Calculated properties

crystal & symmetry & system & lab value & functional & result \\
\hline
LaCuNb2O7 & I-4m2 & - & - & derived from the RPA on formation and cohesion (on r2SCAN's orbitals) & formation energy per oxygen atom in the random phase approximation -4.20 eV \\
rhodium monogermanide & Pnma & - & formation enthalpy -113.8 kJ/mol (direct synthesis calorimetry) & DFT-PBEsol & heat of formation -0.59 eV atom⁻¹ \\
Ta2Mn3Ru & P63/mmc & j: 0.95, double counting: fixed, bands: pbesol, kelvin: 600 & - & PBEsol+DMFT at 600 K with J = 0.95 eV and a fixed double counting & magnetic-ion contribution to the states at the poorer edge of the DMFT gap (0 if there is no gap or a wide band sets it) 0.00 % \\
Ba4Sc3O10 & I4/mmm & - & - & DFT (r2SCAN) & B_0 111 GPa \\
R-niobia & - & - & - & G0W0 with the Bethe-Salpeter equation (from r2SCAN) & lowest zero-momentum exciton energy E_X (G0W0/BSE) 3.85 eV; theoretical exciton binding energy included in the optical gap 1.02 eV \\
CaV4O9 & P4/n & - & - & r2SCAN+U & B_0 65 GPa \\
TaVMo & Imma & (103)-oriented surface & - & DFT (r2SCAN) & work function Φ 4.08 eV \\
K2NaH2IO6·4H2O & P-1 & - & - & diffusion Monte Carlo on cohesion (with LDA's fixed nodes) & DMC cohesive energy 3.45 eV atom⁻¹ \\
Ti5Pd4P4 & I4/m & - & - & DFT (r2SCAN) & magnetization M 0.00 Bohr magnetons per atom \\
Ti5ON4 & Immm & - & - & PBEsol+DMFT at 600 K with a fixed double counting & magnetic-ion contribution to the states at the poorer edge of the DMFT gap (0 if there is no gap or a wide band sets it) 0.00 % \\
NdTh & R-3m & (10-11)-oriented surface & - & DFT (r2SCAN) & work function Φ 3.19 eV \\
CaLaPt & Pnma & - & - & the RPA on formation and cohesion (on r2SCAN's orbitals) & random-phase-approximation (RPA) formation energy -0.706 eV atom⁻¹ \\
Sc4SbS3 & P63/mmc & (10-12) surface & - & DFT (r2SCAN) & surface energy γ 0.89 J/m^2 \\
cadmium diphosphide & I4122 & - & CdP2 (Pna21): volume 23.07 Å³/atom (diffraction) & r2SCAN+rVV10 & volume per atom 22.0 Å³ per atom \\
GaAlAsP & R3m & - & - & DFT (r2SCAN) & heat of formation -0.58 eV atom⁻¹ \\
TaAu4 & I4/mmm & - & - & DFT (r2SCAN) & density ρ 18.42 g/cm³; energy relative to competing phases -4 meV per atom; cohesive energy E_c 4.39 eV atom⁻¹; DOS at E_F 0.40 per eV per atom \\